Simulation summary

According to DFT-LDA, SC16 gallium arsenide has an average volume per atom of 20.4 Å³/atom. Experimentally, GaAs (F-43m) has a volume of 22.59 Å³/atom (diffraction).